formula  symmetry  system  theory  result  lab value
ZrCo5  F-43m  -  mBEEF  magnetic moment 1.2 μB per atom  -
bismuth oxyselenide  I4/mmm, #139  +0.75% shear, axes [001] and [100]  DFT (LDA)  electron effective mass 0.17 electron masses  unstrained Bi2O2Se (I4/mmm): electron mass = 0.37 m_e (along c)
diiron boride  I4/mcm, #140  biaxially strained by -2.4% in the (001) plane  r²SCAN+rVV10  magnetic moment 1.5 μB per atom  unstrained Fe2B (Al2Cu type, I4/mcm): saturation moment per atom = 1.28 μB (bulk magnetic measurements)
Mg5HgSSe5  R3  -  M05-2X  theoretical band gap 5.1 eV  -